| compound | space group | system | method | remark | result | measured |
|---|---|---|---|---|---|---|
| SrHfO3 | P4/mbm | +1.5% uniaxial strain along [110] | PBEsol | - | volume 14 Å³/atom | - |
| MnFe2Pd4Pt5 | No. 25 | - | PBE | - | density of states within about 0.4 eV of the Fermi level 0.886 states/eV per atom; spin polarisation near the Fermi level -20.34 %; largest spin moment on one atom 3.789 μB | - |
| HfZr2MoN4 | No. 25 | - | LDA | - | formation energy -1.8 eV/atom | - |
| CdGeNSb | No. 156 | - | PET-OMat-S (machine-learned potential) | - | formation energy 0.3 eV/atom | - |
| CZTS | No. 121 | +0.8% biaxial strain in the (001) plane | PBE | - | lattice constant a 5.511 Å; lattice constant c 10.87 Å; density 4.423 g/cm³; mean distance to the nearest neighbour 2.351 Å; shortest distance from Zn to its first shell of neighbours 2.381 Å; longest distance from Zn to its first shell of neighbours 2.381 Å | unstrained Cu2ZnSnS4 (I-42m): a = 5.434, c = 10.856 Å (single crystal, single-crystal diffraction); unstrained Cu2ZnSnS4 (kesterite, I-42m): density 4.54 g/cm³ (powder, measured density, not X-ray, direct density measurement) |
| Ni3Fe | Fm-3m | - | AM05 | - | magnetic moment 1.1 μB/atom | Fe0.25Ni0.75 (Pm-3m): saturation moment per atom 1.22 μB (single crystal, 300 K, atomically ordered, volume magnetization) |
| gallium(III) sulfide | No. 167 | - | PET-MAD-S 1.6 (machine-learned potential) | - | volume 18 Å³/atom | Ga2S3 (Cc): volume 21.34 Å³/atom (294 K, diffraction) |
| ordered Zr0.5Ti0.5O2 | No. 119 | +2% biaxial strain in the (001) plane | PBEsol | - | volume 13 Å³/atom | - |
| Co3NiSi4 | No. 146 | +2.4% uniaxial strain along [0001], other dimensions held | LDA | - | calculated band gap 0.0 eV | - |
| SnGeSi10 | No. 8 | - | PBEsol | doubtful: the gap is so narrow that the bands may be crossed or inverted | calculated band gap 0.1 eV | - |
| defect chalcopyrite cadmium gallium selenide | - | -1.5% biaxial strain in the (001) plane | PBEsol+D3 | - | calculated band gap 1.2 eV | unstrained CdGa2Se4 (I-4): band gap 2.43 eV |
| AgCuAl | No. 12 | +3% biaxial strain in the (001) plane, other dimensions held | r2SCAN+rVV10 | - | density of states within about 0.2 eV of the Fermi level 0.238 states/eV per atom | - |